DFT results

## Al2Cd4Ba (space group I4/mmm, No. 139)
r2SCAN results
ratio of the two largest principal plasma energies (smaller/larger): 1
solar absorptance α_s (flat surface): 24 %
T_vis (daylight, 10 nm thick film): 17 %
localized surface plasmon resonance quality factor −ε_1/ε_2 at 350 nm: 1.74
R at 350 nm: 75 %
variation of reflectance R with polarisation at 350 nm: 2 points

## Al4Pt2Li (space group R-3m, No. 166)
PBEsol results
D_calc: 7.89 g/cm³
density of states at the Fermi energy: 0.32 per eV per atom

## PaS (space group Fm-3m), (100) surface
r2SCAN results
surface energy γ: 1.0 J/m2

## Sc3Se3S (space group I4132, No. 214), wavelength: 1000, thickness: 10
r2SCAN results
CIELAB a*: -9
b*: -1
chroma √(a*² + b*²): 9
solar absorptance α_s (flat surface): 69 %
T_vis (daylight, 10 nm thick film): 58 %
hyperbolic bandwidth: 0.00 eV

## MoMgO4 (space group I4132, No. 214)
r²SCAN+U results
average volume per atom: 14 A^3/atom
measured: MoMgO4 (C2/m): volume 13.23 Å³/atom (293 K, diffraction)

## half-Heusler InLiSi
r²SCAN+rVV10 results
D_calc: 4.12 g/cm³
energy above the convex hull of competing phases: 180 meV atom⁻¹
cohesive energy: 3.09 eV/atom

## Pr10K12Se3S20 (space group P2, No. 3)
r²SCAN+rVV10 results
average volume per atom: 28 A^3/atom

## CoRu3Sb9Te3 (space group R3), (13-41) surface, no spin
r2SCAN results
remark: may be polar
surface energy γ: 0.9 J/m2

## InYSe3 (space group R3m, No. 160)
r²SCAN+rVV10 results
D_calc: 5.12 g/cm³
energy above the convex hull of competing phases: 26 meV atom⁻¹
cohesive energy: 4.43 eV/atom

## Ga4Ni8NbMg3 (space group Pm-3m, No. 221)
a learned potential, at 300 K with vibrations, on a structure that the potential relaxed and DFT didn't results
MLIP atomic volume at 300 K with phonon contributions: 13.02 A^3/atom

## SnICl (space group Pnma, No. 62)
rev-vdW-DF2 results
heat of formation: -0.9 eV/atom

## FeBiO3 (space group Pna21, No. 33)
r²SCAN+U results
site magnetic moment (max.): 3.76 μ_B
μ_0M: 0.00 T
energy of the lowest non-ferromagnetic order relative to the ferromagnetic state: -155 meV per magnetic atom
measured: FeBiO3 (R3c): saturation magnetisation 0.03213 T (298 K, weak ferromagnetism of thin film, fields up to 10 kOe, VSM); FeBiO3 (perovskite, R3c): ordered moment 3.7 μB (for Fe, neutron diffraction)

## OsFe2Te6 (space group P-31m, No. 162), temperature: 300
r2SCAN results
highest principal lattice thermal conductivity (LTC) at 300 K from an r2SCAN phonon BTE calculation: 12.17 W m-1 K-1
direction-averaged phonon thermal conductivity of the isotopically pure crystal at 300 K from the Boltzmann transport equation with r2SCAN: 11.48 W m-1 K-1
relative weight of four-phonon processes in the scattering of heat-conducting phonons at 300 K (r2SCAN Boltzmann transport): 4.8 %
r2SCAN BTE mean free path Λ_50 at 50% thermal conductivity accumulation at 300 K: 66.1 nm
a-axis lattice thermal conductivity at 300 K (r2SCAN, phonon BTE): 9.95 W m-1 K-1
κ_lat,b (300 K, BTE, r2SCAN): 9.95 W m-1 K-1

## GaAgK2As2 (space group Ibam, No. 72)
r²SCAN+rVV10 results
bulk modulus B_0: 33 GPa

## SrAs2O6 (space group P-31m, No. 162)
DD-r²SCANH with spin-orbit coupling results
calculated bandgap energy: 7.3 eV

## Ti3GeO8 (space group C222)
r2SCAN results
a-axis lattice thermal conductivity at 300 K (r2SCAN, phonon BTE): 12.90 W m-1 K-1
κ_lat,b (300 K, BTE, r2SCAN): 8.87 W m-1 K-1
r2SCAN BTE lattice thermal conductivity along c at 300 K: 12.74 W m-1 K-1
r2SCAN BTE mean free path Λ_50 at 50% thermal conductivity accumulation at 300 K: 41.3 nm
direction-averaged phonon thermal conductivity of the isotopically pure crystal at 300 K from the Boltzmann transport equation with r2SCAN: 11.57 W m-1 K-1
relative weight of four-phonon processes in the scattering of heat-conducting phonons at 300 K (r2SCAN Boltzmann transport): 6.3 %

## Os2MgO6 (space group C2/m, No. 12)
r2SCAN results
net magnetization: 0.0 μB/atom

## Al2BeC2 (space group P63/mmc, No. 194)
r2SCAN results
D_calc: 2.86 g/cm³
cohesive energy: 5.36 eV/atom

## PbBiCrTiO6 (space group R3)
r²SCAN+U results
heat of formation: -2.2 eV/atom

## cubic perovskite TiSrO3
r2SCAN results
net magnetization: 0.0 μB/atom

## InCa2Sb13 (space group Fm-3m, No. 225)
r²SCAN+rVV10 results
shear modulus μ: 14 GPa
E: 39 GPa

## AgDyBaTe3 (space group Cmcm, No. 63), temperature: 300
Boltzmann equation in PET-OMat, on a structure that the potential relaxed and DFT didn't results
coherence (tunnelling) conductivity normalised to total κ_L at 300 K (BTE, MLIP force constants): 13.00 %
τ_4ph⁻¹/τ_tot⁻¹ for heat-carrying phonons at T = 300 K (machine-learned potential, Boltzmann equation): 15.0 %
phonon mean free path at which the normalized cumulative κ_L reaches 0.5 (BTE with an MLFF, T = 300 K): 11.2 nm
κ_ph(300 K) along a from Boltzmann transport with a machine-learned force field: 1.21 W m-1 K-1
BTE-calculated LTC along the b axis at 300 K using a machine-learning force field (MLFF): 0.56 W m-1 K-1
lattice thermal conductivity along [001] at 300 K obtained by solving the BTE with MLIP force constants: 0.75 W m-1 K-1

## Zn3MoN4 (space group Pmn21)
HSE06 results
calculated bandgap energy: 3.3 eV

## MgLaP2 (space group P21/c, No. 14)
r2SCAN results
bulk modulus B_0: 46 GPa

## β-MnO2 (space group P42/mnm, No. 136)
r2SCAN results
site magnetic moment (max.): 2.39 μ_B
μ_0M: 0.00 T
energy of the lowest non-ferromagnetic order relative to the ferromagnetic state: -59 meV per magnetic atom
measured: ordered moment 2.34 μB (for Mn)

## Be4ZnMgN4 (space group P-3m1, No. 164)
r2SCAN results
net magnetization: 0.0 μB/atom

## Ti2N2F (space group I4/mmm, No. 139)
PBEsol results
bulk modulus B_0: 223 GPa

## Co4Fe3 (space group P4/mmm, No. 123)
r2SCAN results
average volume per atom: 11 A^3/atom

## Nb2Tl2O7 (space group I212121, No. 24), gap: HSE06, wavelength: 248, period: 100, width: 30, height: 150
Meep, on r²SCAN with the gap of HSE06 results
WGP ER (λ = 248 nm): 41.6 dB
wire-grid transmission for the passed polarisation at 248 nm: 35 %

## Cu4Ge2HI4Br (space group P-3m1)
HSE06+D3 results
heat of formation: -0.2 eV/atom

## TiHfSc2N4 (space group R-3m, No. 166), spin-orbit: if heavy
the bands' velocities (r²SCAN, with PBEsol's spin-orbit correction) results
Drude plasma energy at the r2SCAN level, with any correction for the spin-orbit interaction: 5.39 eV

## Ag2Mg2YBaLiSb4 (space group P21/m, No. 11)
r2SCAN results
D_calc: 5.56 g/cm³
energy above the convex hull of competing phases: 54 meV atom⁻¹
cohesive energy: 3.20 eV/atom